Calculations on Y2PtAuGa4Al8 (I4/mmm) with DFT (PBEsol) yield an E_form of -0.54 eV atom⁻¹.

With SevenNet-0 (machine-learned potential), we obtain for Ca2Bi2O7 (C2/m) a bulk modulus K of 63 GPa.

Calculations on Hg2Cd3S4Te (R3m) with PET-OMat-S (machine-learned potential) yield a cell volume per atom of 28.3 Å3/atom.

With DFT (PBEsol), we obtain for NaRuBi2O6 (R3) a calculated band gap of 0.00 eV.

Calculations on MoSSe (Cm) with BEEF-vdW (remark: doubtful: it includes the strain energy of another functional's geometry) yield an E_form of -0.75 eV atom⁻¹.

Calculations on Hg2Cd3S3Se2 (Imm2) with TM yield a calculated band gap of 0.31 eV.

Calculations on MgCd3Zn2Se6 (Cm) with PET-OMat-S (machine-learned potential) yield a cell volume per atom of 27.3 Å3/atom.

Calculations on TaWMoN3 (R3) with DFT (PBEsol) yield an electronic density of states near the Fermi level (within about 0.4 eV) of 0.415 states/eV per atom.

With HSE06+D3, we obtain for Ne (Fm-3m) (pressurized to 4 GPa) (remark: doubtful) a direction-averaged hole mass mh (harmonic mean) of 3.719 m0.

Calculations on Pd2Ni3In3 (P-62m) with MGGAC yield an electronic density of states near the Fermi level (within about 0.2 eV) of 0.432 states/eV per atom.

With DFT (PBEsol), we obtain for Cs4ZnCdSb2H2 (Pm) (+0.5% uniaxial strain along [001]) a CBM effective mass of 0.39 m0.

Calculations on AuBi3O6 (P2/m) with r2SCAN meta-GGA yield a bulk modulus K of 90 GPa.

With r2SCAN meta-GGA, we obtain for HfTiSi2O8 (P3) (lattice fixed to that of HfGeSi2O8) a calculated smallest direct gap of 5.004 eV.

With PET-OMat-S (machine-learned potential), we obtain for Na9AsTe3 (Pm-3m) a polycrystalline longitudinal sound velocity of 3.490 km s⁻¹, a shear sound speed (polycrystalline) of 2.007 km s⁻¹ and an elastic Debye temperature θD of 213.8 K.

Calculations on TiTaCo2Al4 (Pmm2) (biaxially strained by -0.75% in the (010) plane) with DFT (PBEsol) yield a cell volume per atom of 13.8 Å3/atom.

Calculations on YHfTi2N4 (P2/m) with PET-OMat-S (machine-learned potential) yield an E_form of -1.72 eV atom⁻¹.

With HSE06 hybrid DFT, we obtain for α-AgAlO2 (under uniaxial strain of +1.5% in the [11-20] direction, other dimensions fixed) a calculated band gap of 2.85 eV. In the lab, unstrained AgAlO2 (3-layer polytype, R-3m) shows a band gap of 3.2 eV (powder, diffuse reflectance).

Calculations on Cu2HgSiSe2Te2 (Aem2) with HSE06 hybrid DFT (remark: doubtful: it includes the strain energy of another functional's geometry) yield an energy relative to the Fmm2 ordering of 21.21 meV/atom.

With HSE06 hybrid DFT, we obtain for CO2 (Fm-3m) (remark: doubtful: it includes the strain energy of another functional's geometry) an E_form of 2.88 eV atom⁻¹.

With PET-OMAD-S (machine-learned potential), we obtain for MoPd (Pmma) an E_form of -0.03 eV atom⁻¹.

Calculations on In2Ga3AsSb4 (R3m) with PET-OMat-S (machine-learned potential) yield a lowest optical-branch frequency at the BZ center (negative for an imaginary mode) of 26.67 1/cm.

Calculations on EuSrTi2O6 (I-42m) (pressurized to 6 GPa) with r2SCAN meta-GGA yield a magnetic moment per atom of 0.69 Bohr magnetons per atom.

With DFT-LDA, we obtain for TaFe4Hg (F-43m) (lattice fixed to that of TaFe4Zn) an electronic density of states near the Fermi level (within about 0.2 eV) of 0.917 states/eV per atom, a spin polarisation in the vicinity of the Fermi level of -31.83 % and a largest atomic spin magnetic moment of 1.291 μ_B.

With PBE0, we obtain for Sb2O3 (R-3c) a calculated band gap of 3.79 eV. In experiments on Sb2O3 (Fd-3m), the optical gap is 4.0 eV (roughly, for indirect transitions, at an unstated temperature, by optical measurements).